DFT results

At the PBE+D3 level, cubic SrTiO3 (space group Pm-3m) shows an elastic tensor component C33 of 335 GPa, an elastic tensor component C44 of 113 GPa and an elastic tensor component C66 of 113 GPa. In experiments on it, the C44 is 123 GPa (cubic, single crystal). At the r2SCAN+rVV10 level, skutterudite IrSb3 shows a V/N of 25 A^3/atom. Measurements on IrSb3 (Im-3) find a volume of 24.76 Å³/atom (diffraction). At the DFT-r2SCAN level, FeSi-type PtAl shows a V/N of 14 A^3/atom. At the PET-OMat (a learned potential that was trained on PBE), at its own relaxed structure and not DFT's level, C15 LuRh2 (space group Fd-3m, No. 227) shows a V/N of 17 A^3/atom. Experimentally, it has a volume of 16.99 Å³/atom (diffraction). At the DFT-r2SCAN level, CrF2 (space group P21/c) shows an a of 3.586 Å, a b-axis length of 4.655 Å, a unit cell dimension c of 5.506 Å and an angle between the a and c axes of 121.65 deg. When CrF2 (P21/c) is measured, a = 3.505 Å (diffraction cell quoted from ICSD 31827, on the paper's own axes). According to optB88-vdW, orthorhombic SnSe (space group Pnma, No. 62) has a formation energy of -0.5 eV per atom. When SnSe (Pnma) is measured, the formation enthalpy is -88.6 kJ/mol, or -0.459 eV/atom. According to r2SCAN+D4, orthorhombic Rh2 Si1 (space group Pnma, No. 62) has an a of 5.419 Å, a b-axis length of 3.912 Å and a unit cell dimension c of 7.354 Å. Experiment gives Rh2 Si1 (Pnma) a = 5.41, b = 3.93, c = 7.38 Å (X-ray diffraction, on the paper's own axes). According to B3LYP, cubic C6 Cr23 (space group Fm-3m, No. 225) has a formation energy of 0.2 eV per atom. In the lab, it shows a formation enthalpy of -327 kJ/mol (298 K). According to r2SCAN+D3, orthorhombic Ba2 In1 Sm1 Te5 (space group Cmc2_1, No. 36) has a V/N of 37 A^3/atom. When it is measured, the volume is 35.76 Å³/atom (153 K, diffraction). According to rev-vdW-DF2, orthorhombic Ba2 Hg1 S5 (space group Pnma, No. 62) has a formation energy of -1.3 eV per atom. According to PBE0, orthorhombic perovskite SmFeO3 (remark: in its own antiferromagnetic order; 4f moments left out) has a net magnetization of 0.0 μ_B/atom. Measurements on it find a saturation moment per atom of 0.0082 μB (orthoferrite, in a saturating field, weak ferromagnetic moment of canted antiferromagnet). According to vdW-DF2, RhSi (space group P21/c) has a formation energy of -0.5 eV per atom. When RhSi (P213) is measured, the formation enthalpy is -122.17 kJ/mol. According to HSE06+D3, CdSiO3 (space group P21/c) has a formation energy of -2.3 eV per atom. As measured, it has a formation enthalpy of -1189 kJ/mol, or -2.465 eV/atom (monoclinic, 298 K). According to B3LYP, ZnIn2Te4 (space group I-4) has a calculated energy band gap of 1.8 eV. In the lab, it shows a band gap of 1.4 eV (roughly, a direct gap, at an unstated temperature, by optical absorption). At the AM05 level, YbTe (space group Fm-3m) shows a K0 of 43 GPa. Measurements on it find a bulk modulus of 46 GPa. At the PBE+D3 level, tetragonal Ba1 La2 O5 Zn1 (space group I4/mcm, No. 140) (remark: of the electrons alone, at long wavelengths) shows an optical refractive index of 2.20 and a Δn of 0.0273. According to optB86b-vdW, cubic Cr (space group Im-3m, No. 229) has a rigidity modulus μ of the isotropic aggregate of 132 GPa, an isotropic Young's modulus of 328 GPa, an isotropic Poisson's ratio of 0.247, an elastic tensor component C11 of 479 GPa, an elastic tensor component C12 of 85.1 GPa and an elastic tensor component C13 of 85.1 GPa. In experiments on it, the shear modulus is 115.4 GPa, the Young's modulus is 279 GPa (293 K), the Poisson's ratio is 0.21 (293 K), the C11 is 339.8 GPa (bcc, 298 K) and the C12 is 67 GPa (bcc). At the DFT-r2SCAN level, C15 TaV2 (space group Fd-3m) shows a K0 of 208 GPa. As measured, it has a bulk modulus of 194 GPa (resonant ultrasound spectroscopy). According to r2SCAN-L, tetragonal Ga3 Nb5 (space group I4/mcm, No. 140) has a formation energy of -0.4 eV per atom. When it is measured, the formation enthalpy is -212 kJ/mol (give or take 0.018, by direct synthesis calorimetry). According to BLYP, wurtzite ZnO (space group P6_3mc, No. 186) has a rigidity modulus μ of the isotropic aggregate of 45.5 GPa, an isotropic Young's modulus of 121 GPa, an isotropic Poisson's ratio of 0.331, an elastic tensor component C11 of 185 GPa, an elastic tensor component C12 of 94.9 GPa and an elastic tensor component C13 of 79.8 GPa. As measured, it has a shear modulus of 45.6 GPa (ceramic, pore-free), a Young's modulus of 124 GPa (wurtzite), a Poisson's ratio of 0.357 (wurtzite, single crystal, 293 K, Hill average from single-crystal constants, ultrasonic pulse), a C11 of 209.7 GPa (single crystal, 300 K), a C12 of 117.7 GPa (300 K) and a C13 of 105.1 GPa (single crystal, 300 K). At the RPBE level, tetragonal Mn2Sb (space group P4/nmm) shows a net magnetization of 0.4 μ_B/atom. In the lab, it shows a saturation moment per atom of 0.553 μB (polycrystal, SQUID magnetometry). According to AM05, xenotime ErPO4 has a V/N of 12 A^3/atom. Experiment gives ErPO4 (I41/amd) a volume of 11.73 Å³/atom (diffraction). According to B3LYP, AlB2-type VB2 has a K0 of 292 GPa. Measurements on VB2 (P6/mmm) find a bulk modulus of 262 GPa (high-pressure X-ray diffraction). At the HSE06+D3 level, wurtzite AlN (space group P63mc) shows an a of 3.083 Å and a unit cell dimension c of 4.923 Å. As measured, AlN (P63mc) has a = 3.112, c = 4.981 Å (wurtzite). According to HSEsol, orthorhombic Ca1 Mg1 Si1 (space group Pnma, No. 62) has a calculated smallest valence-to-conduction band separation at the same k-point of 0.25 eV. Measurements on it find a band gap of 0.26 eV (photoemission). According to DFT-HSE06, monoclinic Ag3VO4 has a calculated energy band gap of 2.4 eV. According to PET-MAD (a learned potential that was trained on r2SCAN), at its own relaxed structure and not DFT's, cubic HgF2 has a formation energy of -1.6 eV per atom. Measurements on HgF2 (Fm-3m) find a formation enthalpy of -422.6 kJ/mol (cubic, 298 K). According to DFT-PBEsol, tetragonal U3Si has an a of 5.909 Å and a unit cell dimension c of 8.423 Å. When it is measured, a = 6.02, c = 8.68 Å (tetragonal face-centered). At the r2SCAN+rVV10 level, antifluorite Na2S (space group Fm-3m) shows a V/N of 23 A^3/atom. Experimentally, it has a volume of 23.39 Å³/atom (diffraction). According to DFT-HSE06, monoclinic Bi1 Ge1 Rb1 S4 (space group P2_1/c, No. 14) (on the r2SCAN+rVV10 structure) has a calculated smallest valence-to-conduction band separation at the same k-point of 2.71 eV. According to RPBE, AlI3 (space group P21/c) (remark: it relaxed far from the starting structure) has a V/N of 73 A^3/atom. Experimentally, it has a volume of 41.17 Å³/atom (diffraction). According to rev-vdW-DF2, pyrite FeS2 has a net magnetization of 0.0 μ_B/atom.